Simulation summary

Task: estimate the r2SCAN result for cubic Tc3Ta (No. 221) (nonmagnetic calculation).
Answer: volume 15 Å³ per atom

Task: estimate the HSEsol result for orthorhombic Sn2RbCsI6 (No. 44).
Answer: volume 45 Å³ per atom

Task: estimate the r2SCAN result for orthorhombic SnLi4O4 (No. 63).
Answer: volume 10 Å³ per atom

Q: What does r2SCAN give for orthorhombic ScTmTeS2 (No. 59)?
A: The volume is 27 Å³ per atom.

Q: What does r2SCAN give for tetragonal IrMgSr2O6 (No. 87)?
A: The volume is 12 Å³ per atom.

Task: estimate the r2SCAN result for triclinic Mg2AgF7 (No. 2).
Answer: volume 15 Å³ per atom

Task: estimate the PBE result for Gd2Co6Ni9Rh2 (R-3m).
Answer: volume 13 Å³ per atom

Q: What does r2SCAN give for Na5Cr2Nb3O10 (P-6m2)?
A: The volume is 11 Å³ per atom.

Task: estimate the r²SCAN+D4 result for PH4Cl3 (Cm) (no spin).
Answer: volume 17 Å³ per atom

Task: estimate the r2SCAN result for rhombohedral Mo3S7I4 (No. 146).
Answer: volume 30 Å³ per atom

Task: estimate the PBE result for tetragonal UAsTe (No. 129).
Answer: volume 25 Å³ per atom
In experiments on it, the volume is 25.36 Å³/atom (diffraction).

Task: estimate the r2SCAN result for In3GaS4 (P-6m2).
Answer: volume 26 Å³ per atom

Q: What does r2SCAN give for KLiHfF6 (P4/nmm)?
A: The volume is 15 Å³ per atom.

Task: estimate the PBE result for monoclinic Ba3I5Cl (No. 12).
Answer: volume 51 Å³ per atom

Task: estimate the r2SCAN result for NaEuTiO4 (P4/nmm).
Answer: volume 13 Å³ per atom

Task: estimate the r²SCANh result for tetragonal FeCuCs2Br6 (No. 139).
Answer: volume 30 Å³ per atom

Task: estimate the r2SCAN result for monoclinic Cr2MnSe4 (No. 12).
Answer: volume 20 Å³ per atom

Q: What does r2SCAN give for tetragonal Sc3YGe2 (No. 129)?
A: The volume is 22 Å³ per atom.

Task: estimate the r2SCAN result for monoclinic BaI2O6 (No. 15).
Answer: volume 19 Å³ per atom

Q: What does r²SCAN+U give for rhombohedral Ir3CoPr4O14 (No. 166)?
A: The volume is 13 Å³ per atom.

Task: estimate the r2SCAN result for hexagonal NbO2F (No. 191).
Answer: volume 17 Å³ per atom

Q: What does r2SCAN give for rhombohedral Sb4Si3S12 (No. 146)?
A: The volume is 37 Å³ per atom.

Task: estimate the PBE result for monoclinic CrTl2O4 (No. 12) (nonmagnetic calculation).
Answer: volume 20 Å³ per atom
In experiments on CrTl2O4 (Pnma), the volume is 17.92 Å³/atom (diffraction).

Q: What does r2SCAN give for rhombohedral BaCoC2O6 (No. 148)?
A: The volume is 12 Å³ per atom.

Task: estimate the r²SCAN+rVV10 result for TlCuTa2S4 (R3m).
Answer: volume 19 Å³ per atom

Task: estimate the r²SCAN+U result for monoclinic FeRbIO6 (No. 5).
Answer: volume 16 Å³ per atom

Q: What does r2SCAN give for cubic Sc4C3 (No. 220)?
A: The volume is 13 Å³ per atom.

Task: estimate the r2SCAN result for RbLi3BeO3 (Cmmm).
Answer: volume 10 Å³ per atom

Q: What does r2SCAN give for tetragonal InPt2K (No. 122)?
A: The volume is 23 Å³ per atom.

Task: estimate the r2SCAN result for Cs2NiH4 (I4/mmm).
Answer: volume 23 Å³ per atom

Task: estimate the r²SCAN+rVV10 result for SbF3 (R-3).
Answer: volume 16 Å³ per atom
In the lab, SbF3 (Ama2) shows a volume of 16.76 Å³/atom (diffraction).

Q: What does r²SCAN+rVV10 give for KBi2CuS4 (Cmc21)?
A: The volume is 24 Å³ per atom.
In experiments on it, the volume is 24.71 Å³/atom (diffraction).